{"formula": "scheelite VScO₄", "case": "antimony-for-scandium substitution, 1 in 4", "xc": "GW (G₀W₀@r²SCAN)", "computed max. energy gap near EF [eV]": 2.978, "computed E_gap (HOMO-LUMO) [eV]": 2.978, "lab value": "undoped VScO4 (I41/amd): optical gap 3.49 eV (77 K, lowest band of the luminescence excitation spectrum)"}
{"formula": "GaIn₇Te₄Se₄", "sg": "No. 6", "xc": "HSE06+D3(BJ)", "computed max. energy gap near EF [eV]": 0.763, "computed E_gap (HOMO-LUMO) [eV]": 0.763, "G_VRH [GPa]": 17.26, "Hill-averaged Young's modulus [GPa]": 43.66, "Poisson's ratio (Hill)": 0.265}
{"formula": "In2AlBSb4", "sg": "Pmm2", "case": "Ga substituting for In, 1 in 8", "xc": "DFT-HSE06", "computed max. energy gap near EF [eV]": 0.382, "computed E_gap (HOMO-LUMO) [eV]": 0.382}
{"formula": "monoclinic HfO2", "sg": "P21/c", "case": "Cd substituting for Hf, 25% Cd", "xc": "mBJ", "computed max. energy gap near EF [eV]": 3.072, "computed E_gap (HOMO-LUMO) [eV]": 0.792, "lab value": "undoped HfO2 (monoclinic, P21/c): band gap 5.7 eV"}
{"formula": "Hg₂Cd₂STe₃", "sg": "No. 1", "xc": "HISS", "remark": "doubtful", "computed max. energy gap near EF [eV]": 0.605, "computed E_gap (HOMO-LUMO) [eV]": 0.605}
{"formula": "AlGa₄P₄As", "sg": "No. 119", "case": "neutral aluminum antisite on the arsenic site, 50-atom cell", "xc": "HISS", "computed max. energy gap near EF [eV]": 0.915, "computed E_gap (HOMO-LUMO) [eV]": 0.759, "net magnetic moment of the simulation cell (spin only) [μ_B]": 2, "largest atomic spin magnetic moment [μ_B]": 0.297}
{"formula": "Al₄Ga₂P₃As₃", "sg": "No. 25", "case": "neutral vacancy on the aluminum sublattice (site 2 of 4), 24-atom cell", "xc": "DFT-HSE06", "computed max. energy gap near EF [eV]": 1.517, "computed E_gap (HOMO-LUMO) [eV]": 0.000}
{"formula": "CdGeTeO₆", "sg": "No. 149", "case": "neutral native cadmium interstitial, 27-atom cell", "xc": "r²SCAN0", "remark": "doubtful", "computed max. energy gap near EF [eV]": 2.500}